DFT results

DFT-HSE06 run on InAsO3 (R3m) finished: volume = 15.6 Å³ per atom
DFT-r2SCAN run on dinickel nitride (Ni2N) (P4/mmm) finished: volume = 9.3 Å³ per atom
r²SCANh run on Y17BiIr6O36 (P1) finished: volume = 13.7 Å³ per atom
DFT-r2SCAN run on AgAuCd2 (Fm-3m) finished: volume = 18.7 Å³ per atom [experiment: volume 18.35 Å³/atom (diffraction)]
DFT-r2SCAN run on CsCl-type RuSi (Pm-3m) finished: volume = 12.4 Å³ per atom
DFT-r2SCAN run on Ba4B11O20F (Cmc21) finished: volume = 12.1 Å³ per atom [experiment: volume 12.04 Å³/atom (296 K, diffraction)]
r²SCAN+rVV10 run on Zr3SiO8 (I-42m) finished: volume = 10.7 Å³ per atom
DFT-r2SCAN run on intermetallic Sr3Ag2 (P4/mbm) finished: volume = 34.7 Å³ per atom [experiment: Sr3Ag2 (R-3): volume 35.54 Å³/atom (diffraction)]
DFT-HSE06 run on Be2Ge2As3P (C2) finished: volume = 19.1 Å³ per atom
r²SCAN+rVV10 run on Hf4ON (P2/m) finished: volume = 15.1 Å³ per atom
r²SCAN+rVV10 run on LiGeSbSe3 (P3m1) finished: volume = 22.8 Å³ per atom
DFT-r2SCAN run on Ni5GeSi (P4/mmm) finished: volume = 11.5 Å³ per atom
DFT-r2SCAN run on sodium thulium molybdenum oxide NaTmMo2O8 (P4/nnc) finished: volume = 12.5 Å³ per atom
DFT-r2SCAN run on Cu16Zn8Sn7RuSe24S8 (P1) finished: volume = 22.0 Å³ per atom
DFT-r2SCAN run on RhZn16Sn15As24N8 (P1) finished: volume = 21.4 Å³ per atom
DFT-r2SCAN run on Zn2SiO4-III (Pnma) finished: volume = 12.4 Å³ per atom [experiment: Zn2SiO4 (R-3): volume 12.46 Å³/atom (diffraction)]